Calculated properties

With BEEF-vdW, we obtain for AgAlO2 (space group P63/mmc) a volume per atom of 12 A^3/atom. Experiment gives it a volume of 11.09 Å³/atom (diffraction).
With WC, we obtain for BeO (beryllium oxide) (space group F-43m) (under an applied pressure of 8 GPa) a volume per atom of 7 A^3/atom. Experimentally, BeO (P63mc) at ambient pressure has a volume of 6.90 Å³/atom (diffraction).
With AM05, we obtain for AgV2Ga4 intermetallic (space group I4/mmm) a ΔEf of -0.1 eV/atom.
Calculations on BaCa2O3 (barium calcium oxide) (space group Immm) with DFT-LDA yield a GH of 56.66 GPa, a polycrystalline Young's modulus (Hill) of 144.2 GPa, a Voigt-Reuss-Hill Poisson ratio ν_VRH of 0.272, a polycrystalline P-wave velocity of 6.165 km/s and a polycrystalline transverse sound velocity of 3.449 km/s.
Calculations on TlPF6 (space group R-3m) with r2SCAN meta-GGA yield a minimum optical phonon frequency ω_min at the Γ point (imaginary modes negative) of -41.73 cm^-1, a mean clamped-ion dielectric constant of 2.224, a long-wavelength refractive index n∞ averaged over polarisation directions of 1.491 and an optical anisotropy Δn (ne − no) of 0.028.
Calculations on C2HgN2S2 (space group C2/m) with DFT-LDA (remark: without LO-TO splitting) yield a top zone-centre optical mode of 2106 cm^-1. As measured, it has a highest zone-centre phonon of 2112 cm⁻¹ (Raman spectroscopy).
With HSE06 hybrid DFT, we obtain for ZrTaGaC (zirconium tantalum gallium carbide) (space group P-3m1) a ΔEf of -0.7 eV/atom.
Calculations on MgNi2Al intermetallic (space group Fm-3m) with DFT (PBEsol) yield a C44 of 99.71 GPa, a Voigt-Reuss-Hill Poisson ratio ν_VRH of 0.315, a polycrystalline P-wave velocity of 6.120 km/s, a polycrystalline transverse sound velocity of 3.183 km/s and a Debye temperature derived from elastic moduli of 457.0 K.
With HISS, we obtain for Sc2Au2CdCu (space group I4/mmm) a volume per atom of 18 A^3/atom.
Calculations on Al4SiC4 (space group P63mc) (-0.75% biaxial strain in the (0001) plane) with r2SCAN meta-GGA yield a minimum optical phonon frequency ω_min at the Γ point (imaginary modes negative) of 84.46 cm^-1.
With PET-OMAD-S+D3(BJ) (machine-learned potential), we obtain for GaBP2 (space group R3m) ((0001) plane strained biaxially by +3%) a directionally averaged lattice thermal conductivity κL at 300 K of 36.83 W/(m·K), an in-plane (⊥ c) lattice thermal conductivity at 300 K of 36.51 W/(m·K), a c-axis phonon thermal conductivity κph at T = 300 K of 37.47 W/(m·K) and an isotopically pure lattice thermal conductivity κ_pure at 300 K, averaged over x, y and z of 39.19 W/(m·K).
Calculations on Mn3Ni (space group Pm-3m) with PBEsol+DMFT (remark: doubtful: the result may owe much to the strain of another method's geometry) yield a maximum PM-phase persistent d-shell moment of 0.797 μ_B, a largest unscreened (instantaneous) d-shell local moment of 2.186 μ_B and a QP mass enhancement of 1.996.
Calculations on Sn2Pt2S6TeSe (space group Cm) with rVV10 yield a computed direct band gap of 0.508 eV.
With DFT (PBEsol), we obtain for BePb2SnTe4 (beryllium lead tin telluride) (space group P2/m) a volume per atom of 29 A^3/atom.
With PET-OMat-S (machine-learned potential), we obtain for ordered Sn0.375Ge0.25Si0.375 (space group P3m1) a minimum optical phonon frequency ω_min at the Γ point (imaginary modes negative) of 13.57 cm^-1.
Calculations on BiSbSe3 (space group Pmn2_1) with r²SCAN+D4 yield a ΔEf of -0.4 eV/atom.
Calculations on NbPtPd4 intermetallic (space group P2/m) with r2SCAN meta-GGA yield a D(E) averaged from about 0.4 eV below to about 0.4 eV above EF of 0.647 states/eV per atom.
With r2SCAN meta-GGA, we obtain for MnBeGeSiAs4 (space group I-4) a unit-cell edge length a of 5.548 Å, a c-axis lattice parameter of 11.05 Å, a ρ_calc of 4.536 g/cm^3 and an average distance from each atom to its closest neighbor of 2.349 Å.
Calculations on BePbSb2 (space group I-42d) with DFT (PBEsol) yield a minimum optical phonon frequency ω_min at the Γ point (imaginary modes negative) of 40.10 cm^-1.
With HSE06 hybrid DFT, we obtain for In2GeTe (space group I-42d) ((001) plane strained biaxially by -0.8%) a computed band gap of 0.4 eV.
Calculations on CaZnW2O8 (calcium zinc tungsten oxide) (space group I-4) with HSE06 hybrid DFT yield a volume per atom of 12 A^3/atom.
Calculations on Rb2NaCaF6 (rubidium sodium calcium fluoride) (space group Fm-3m) (under an applied pressure of 6 GPa) with r2SCAN meta-GGA (remark: doubtful: a missing or small moment may come from starting with too little spin, or none) yield a D(E) averaged from about 0.2 eV below to about 0.2 eV above EF of 1.866 states/eV per atom.
Calculations on Ca2Sb2O7 (space group C2/m) with MACE-MPA-0+D3(BJ) (machine-learned potential) (remark: without LO-TO splitting) yield a top zone-centre optical mode of 798 cm^-1.
With DFT-LDA, we obtain for Zr3Hf2TiGe2Si (space group Amm2) a D(E) averaged from about 0.4 eV below to about 0.4 eV above EF of 0.709 states/eV per atom.
Calculations on HfFe4Pd intermetallic (space group F-43m) with MACE-MPA-0 (machine-learned potential) (remark: without LO-TO splitting) yield a top zone-centre optical mode of 247 cm^-1.
With RPA@r²SCAN, we obtain for PtCuAg2 (space group P4mm) a ΔEf of 0.0 eV/atom.
With PET-MAD-S 1.6+D3(BJ) (machine-learned potential), we obtain for SrIn2O4 (strontium indium oxide) (space group Pnma) ((001) plane strained biaxially by +1.6%) a volume per atom of 13 A^3/atom. In experiments on unstrained SrIn2O4 (Pnma), the volume is 13.10 Å³/atom (diffraction).
Calculations on InGaAl2N4 (indium gallium aluminum nitride) (space group R-3m) (uniaxial [0001] strain of -3%) with DFT (PBEsol) yield a volume per atom of 9 A^3/atom.
Calculations on VSb2 (vanadium antimonide) (space group I4/mcm) ((110) plane strained biaxially by -2%) with r2SCAN meta-GGA yield a D(E) averaged from about 0.2 eV below to about 0.2 eV above EF of 0.680 states/eV per atom, a strain energy of 12.18 meV atom⁻¹ and a mean biaxial stress (tension positive) of -5.125 GPa.
Calculations on ordered Al0.6In0.4As (space group Imm2) with r2SCAN meta-GGA yield a volume per atom of 25 A^3/atom.
With DFT (PBEsol), we obtain for Lu3ScB8 (lutetium scandium boride) (space group P6/mmm) a ΔEf of -0.8 eV/atom.
With DFT-LDA, we obtain for MgY3C (magnesium yttrium carbide) (space group Pm-3m) (uniaxial [110] strain of +1%) a D(E) averaged from about 0.2 eV below to about 0.2 eV above EF of 1.405 states/eV per atom.